Computed values

stannite Cu2CdSnSe4 by r2SCAN+D4 → formation energy per atom -0.4 eV/atom
C1b MnPtSn by vdW-DF-cx → a 6.140 Å; vs measured: a = 6.25 Å (cubic half-Heusler, 300 K, powder XRD)